First-principles data

| Crystal | Space group | Functional | Remark | Result | observed |
|---|---|---|---|---|---|
| HfGeO4 | I41/a | r2SCAN+D3 | - | G_iso 106 GPa; isotropic modulus of elasticity E 278 GPa; ν (polycrystalline) 0.309; single-crystal elastic constant C11 449 GPa; single-crystal elastic constant C12 185 GPa; single-crystal elastic constant C13 147 GPa | - |
| α-NiS | P63/mmc | r2SCAN | - | G_iso 50.9 GPa; single-crystal elastic constant C11 192 GPa; single-crystal elastic constant C12 79.4 GPa; single-crystal elastic constant C13 72.2 GPa; single-crystal elastic constant C33 181 GPa; single-crystal elastic constant C66 56.3 GPa | - |
| chromium gallium carbide | P6_3/mmc, No. 194 | r2SCAN | - | G_iso 94.5 GPa; isotropic modulus of elasticity E 232 GPa; ν (polycrystalline) 0.229; single-crystal elastic constant C11 262 GPa; single-crystal elastic constant C12 92.0 GPa; single-crystal elastic constant C13 73.6 GPa | - |
| rock-salt europium monotelluride | Fm-3m, No. 225 | PBE0 | - | G_iso 23.0 GPa; isotropic modulus of elasticity E 56.6 GPa; ν (polycrystalline) 0.229; single-crystal elastic constant C11 85.7 GPa; single-crystal elastic constant C12 9.4 GPa; single-crystal elastic constant C13 9.4 GPa | C11 93.6 GPa (77.6 K), C12 6.7 GPa (single crystal, 77.6 K, ultrasonic velocities) |
| alpha-zirconium tungstate | - | r2SCAN+D3 | D3 may have made this false | G_iso 31.6 GPa; isotropic modulus of elasticity E 85.8 GPa; ν (polycrystalline) 0.356; single-crystal elastic constant C11 155 GPa; single-crystal elastic constant C12 72.1 GPa; single-crystal elastic constant C13 72.1 GPa | C11 127.6 GPa (alpha, cubic, single crystal, 300 K, pulse-echo ultrasound), C12 75.5 GPa (0 K, resonant ultrasound) |
| tetragonal CsPb2Br5 | - | B3LYP | - | G_iso 4.84 GPa; isotropic modulus of elasticity E 12.2 GPa; ν (polycrystalline) 0.262; single-crystal elastic constant C11 16.4 GPa; single-crystal elastic constant C12 11.6 GPa; single-crystal elastic constant C13 3.7 GPa | - |
| L12 ScAl3 | Pm-3m | r2SCAN0 | - | G_iso 85.3 GPa; isotropic modulus of elasticity E 198 GPa; ν (polycrystalline) 0.162; single-crystal elastic constant C11 211 GPa; single-crystal elastic constant C12 41.4 GPa; single-crystal elastic constant C13 41.4 GPa | shear modulus 68 GPa, Young's modulus 164.2 GPa (polycrystal, ultrasonic pulse echo), Poisson's ratio 0.22 (L1_2, 298 K) |
| NaAl11O17 | P63/mmc | HSE06+D3 | - | G_iso 74.5 GPa; isotropic modulus of elasticity E 195 GPa; ν (polycrystalline) 0.310; single-crystal elastic constant C11 358 GPa; single-crystal elastic constant C12 139 GPa; single-crystal elastic constant C13 73.2 GPa | Young's modulus 210 GPa (β-Al2O3), Poisson's ratio 0.25 (beta alumina, ceramic, nominal composition), C11 351 GPa (beta alumina, single crystal, optical interferometry), C12 143 GPa (beta alumina, single crystal, inelastic neutron scattering) |
| fluorite calcium difluoride | - | RPBE | - | G_iso 32.6 GPa; isotropic modulus of elasticity E 84.1 GPa; ν (polycrystalline) 0.289; single-crystal elastic constant C11 139 GPa; single-crystal elastic constant C12 29.9 GPa; single-crystal elastic constant C13 29.9 GPa | shear modulus 42.64 GPa (fluorite, single crystal, 293 K, Hill average from single-crystal constants, ultrasonic pulse), Young's modulus 96 GPa, Poisson's ratio 0.28 (single crystal, typical value), C11 164 GPa (fluorite, single crystal), C12 43.98 GPa (single crystal, 298 K) |
| zircon-type holmium vanadate | - | PBE+U | - | G_iso 51.0 GPa; isotropic modulus of elasticity E 136 GPa; ν (polycrystalline) 0.328; single-crystal elastic constant C11 234 GPa; single-crystal elastic constant C12 46.9 GPa; single-crystal elastic constant C13 84.3 GPa | C11 246.4 GPa |
| CsCl-type TmCd | Pm-3m, No. 221 | r2SCAN+D4 | - | G_iso 33.4 GPa; isotropic modulus of elasticity E 86.2 GPa; ν (polycrystalline) 0.289; single-crystal elastic constant C11 90.5 GPa; single-crystal elastic constant C12 56.9 GPa; single-crystal elastic constant C13 56.9 GPa | - |
| olivine-type beryllium aluminium oxide | - | optB88-vdW | - | G_iso 152 GPa; isotropic modulus of elasticity E 372 GPa; ν (polycrystalline) 0.220; single-crystal elastic constant C11 416 GPa; single-crystal elastic constant C12 118 GPa; single-crystal elastic constant C13 103 GPa | shear modulus 158.58 GPa (olivine, 298 K, Hill average from single-crystal constants, ultrasonic pulse), Young's modulus 446 GPa, Poisson's ratio 0.3 |
| lanthanum hexaboride | Pm-3m, No. 221 | r2SCAN+rVV10 | - | G_iso 141 GPa; isotropic modulus of elasticity E 337 GPa; ν (polycrystalline) 0.192; single-crystal elastic constant C11 498 GPa; single-crystal elastic constant C12 25.2 GPa; single-crystal elastic constant C13 25.2 GPa | Young's modulus 400 GPa, Poisson's ratio 0.2, C11 453.3 GPa (single crystal, 300 K, sound velocity), C12 18.2 GPa (single crystal, 300 K, sound velocity) |
| spessartine (Mn3Al2Si3O12) | - | revPBE | - | G_iso 76.6 GPa; isotropic modulus of elasticity E 196 GPa; ν (polycrystalline) 0.280; single-crystal elastic constant C11 254 GPa; single-crystal elastic constant C12 96.2 GPa; single-crystal elastic constant C13 96.2 GPa | shear modulus 96.3 GPa (spessartite, garnet, single crystal, 298 K, 95 mol% spessartite), Poisson's ratio 0.274 (garnet, 298 K, Hill average from single-crystal constants, resonance), C11 309.5 GPa (spessartite, garnet, single crystal, 298 K, 95 mol% spessartite), C12 114 GPa (295 K, Brillouin scattering) |
| orthorhombic lanthanum gallium oxide | - | r2SCAN | - | G_iso 89.0 GPa; isotropic modulus of elasticity E 229 GPa; ν (polycrystalline) 0.287; single-crystal elastic constant C11 289 GPa; single-crystal elastic constant C12 108 GPa; single-crystal elastic constant C13 113 GPa | - |
| hcp Zn | P63/mmc | HSE06+D3 | - | G_iso 56.0 GPa; isotropic modulus of elasticity E 137 GPa; ν (polycrystalline) 0.223; single-crystal elastic constant C11 228 GPa; single-crystal elastic constant C12 46.8 GPa; single-crystal elastic constant C13 52.7 GPa | shear modulus 38 GPa (polycrystal, cast block, average over directions, torsion), Young's modulus 104.5 GPa (298 K, commercial purity), Poisson's ratio 0.241 (polycrystal), C11 163.68 GPa (single crystal, 295 K), C12 34.2 GPa (single crystal, 298 K, adiabatic), C13 50.1 GPa (single crystal, 298 K, adiabatic) |
| antifluorite sodium monosulfide | - | vdW-DF-cx | - | G_iso 17.7 GPa; isotropic modulus of elasticity E 43.8 GPa; ν (polycrystalline) 0.238; single-crystal elastic constant C11 52.8 GPa; single-crystal elastic constant C12 15.3 GPa; single-crystal elastic constant C13 15.3 GPa | C11 81.4 GPa (antifluorite), C12 33.4 GPa (antifluorite) |
| Ni3Sn4 | C2/m | PBE+D3 | - | G_iso 53.5 GPa; isotropic modulus of elasticity E 138 GPa; ν (polycrystalline) 0.289; single-crystal elastic constant C11 195 GPa; single-crystal elastic constant C12 72.0 GPa; single-crystal elastic constant C13 67.0 GPa | shear modulus 50 GPa (293 K, from Young's modulus and Poisson's ratio measured in compression), Young's modulus 133.3 GPa (monoclinic), Poisson's ratio 0.33 (298 K) |
| B1 lead monotelluride | - | revPBE+D3 | - | G_iso 27.4 GPa; isotropic modulus of elasticity E 67.9 GPa; ν (polycrystalline) 0.241; single-crystal elastic constant C11 132 GPa; single-crystal elastic constant C12 -0.3 GPa; single-crystal elastic constant C13 -0.3 GPa | shear modulus 22 GPa (cubic, 293 K, polycrystal average from single-crystal data), Young's modulus 58 GPa, Poisson's ratio 0.27 (cubic, polycrystal, 293 K, isotropic average from single-crystal data), C11 108 GPa (303.2 K, measured by Houston et al.), C12 7.7 GPa (300 K) |
| hcp holmium | - | revPBE | - | G_iso 27.9 GPa; isotropic modulus of elasticity E 68.1 GPa; ν (polycrystalline) 0.223; single-crystal elastic constant C11 78.4 GPa; single-crystal elastic constant C12 23.4 GPa; single-crystal elastic constant C13 20.6 GPa | shear modulus 26.3 GPa (hexagonal), Young's modulus 64.8 GPa (hcp, 298 K), Poisson's ratio 0.231 (298 K), C11 76.5 GPa (hexagonal, single crystal, 298 K), C12 25.6 GPa (295 K, measured values compiled by Hearmon), C13 21 GPa (295 K, measured values compiled by Hearmon) |
| half-Heusler ZrCoSb | - | revPBE+D3 | - | G_iso 89.9 GPa; isotropic modulus of elasticity E 225 GPa; ν (polycrystalline) 0.253; single-crystal elastic constant C11 304 GPa; single-crystal elastic constant C12 76.7 GPa; single-crystal elastic constant C13 76.7 GPa | Young's modulus 207 GPa (half-Heusler, polycrystal, spark plasma sintered, PEM) |
| orthorhombic caesium lead bromide | - | BLYP | - | G_iso 6.31 GPa; isotropic modulus of elasticity E 16.6 GPa; ν (polycrystalline) 0.316; single-crystal elastic constant C11 23.9 GPa; single-crystal elastic constant C12 8.8 GPa; single-crystal elastic constant C13 13.5 GPa | Young's modulus 15.8 GPa |
| rock-salt rubidium chloride | - | r2SCAN+D4 | - | G_iso 8.50 GPa; isotropic modulus of elasticity E 21.9 GPa; ν (polycrystalline) 0.290; single-crystal elastic constant C11 42.4 GPa; single-crystal elastic constant C12 4.9 GPa; single-crystal elastic constant C13 4.9 GPa | shear modulus 7.73 GPa (rock salt, 300 K, Hill average from single-crystal stiffnesses, ultrasonic pulse), Young's modulus 19 GPa (polycrystal, 298 K), Poisson's ratio 0.3 (polycrystal, 298 K), C11 36.53 GPa (300 K), C12 6.1 GPa (rock salt, single crystal) |
| post-perovskite CaPtO3 | - | rVV10 | - | G_iso 70.2 GPa; isotropic modulus of elasticity E 183 GPa; ν (polycrystalline) 0.300; single-crystal elastic constant C11 325 GPa; single-crystal elastic constant C12 92.1 GPa; single-crystal elastic constant C13 63.3 GPa | - |
| FeGe(OH)6 | P1, No. 1 | HSE06+D3 | D3 may have made this false | G_iso 55.5 GPa; isotropic modulus of elasticity E 138 GPa; ν (polycrystalline) 0.242 | - |
| orthorhombic aluminium tungstate | - | LDA | - | G_iso 40.0 GPa; isotropic modulus of elasticity E 93.7 GPa; ν (polycrystalline) 0.170; single-crystal elastic constant C11 81.8 GPa; single-crystal elastic constant C12 10.3 GPa; single-crystal elastic constant C13 3.3 GPa | - |
| sursassite (Mn2Al3Si3O11(OH)3) | - | PBEsol | - | G_iso 77.4 GPa; isotropic modulus of elasticity E 196 GPa; ν (polycrystalline) 0.266; single-crystal elastic constant C11 218 GPa; single-crystal elastic constant C12 92.6 GPa; single-crystal elastic constant C13 83.6 GPa | - |
| Ta2AlC MAX phase | - | vdW-DF3-opt2 | - | G_iso 126 GPa; isotropic modulus of elasticity E 312 GPa; ν (polycrystalline) 0.241; single-crystal elastic constant C11 347 GPa; single-crystal elastic constant C12 120 GPa; single-crystal elastic constant C13 134 GPa | shear modulus 121 GPa (polycrystal, experiment), Young's modulus 292 GPa (211 MAX phase), Poisson's ratio 0.2 (211 MAX phase) |
| Cs2AgBiBr6 | Fm-3m | r2SCAN+rVV10 | - | G_iso 11.0 GPa; isotropic modulus of elasticity E 29.1 GPa; ν (polycrystalline) 0.325; single-crystal elastic constant C11 49.1 GPa; single-crystal elastic constant C12 17.2 GPa; single-crystal elastic constant C13 17.2 GPa | Young's modulus 22.6 GPa, C11 40.2 GPa (single crystal, 293 K, Brillouin light scattering), C12 17.6 GPa (by inelastic x-ray scattering, on a single crystal) |
| hexagonal tungsten monocarbide | P-6m2, No. 187 | r2SCAN+D4 | - | G_iso 301 GPa; isotropic modulus of elasticity E 725 GPa; ν (polycrystalline) 0.205; single-crystal elastic constant C11 747 GPa; single-crystal elastic constant C12 246 GPa; single-crystal elastic constant C13 177 GPa | shear modulus 304 GPa (polycrystal, ultrasonic velocities to 14 GPa), Young's modulus 696 GPa (simple hexagonal), Poisson's ratio 0.22 (hexagonal), C11 720 GPa (single crystal), C12 254 GPa (single crystal, ultrasonic pulse-echo), C13 267 GPa (single crystal) |
| CsCl-type cobalt monoaluminide | - | r2SCAN | - | G_iso 139 GPa; isotropic modulus of elasticity E 330 GPa; ν (polycrystalline) 0.191; single-crystal elastic constant C11 326 GPa; single-crystal elastic constant C33 326 GPa; single-crystal elastic constant C44 161 GPa | Young's modulus 300 GPa |
| α-Fe2O3 | R-3c | HSE06+D3 | - | G_iso 96.7 GPa; isotropic modulus of elasticity E 254 GPa; ν (polycrystalline) 0.313; single-crystal elastic constant C11 379 GPa; single-crystal elastic constant C12 181 GPa; single-crystal elastic constant C13 148 GPa | shear modulus 91.04 GPa (α-Al2O3 type (trigonal), polycrystal, 298 K, resonance), Young's modulus 228 GPa (298 K), Poisson's ratio 0.27 (hematite, approximate), C11 355.9 GPa (single crystal, 298 K, ultrasonic) |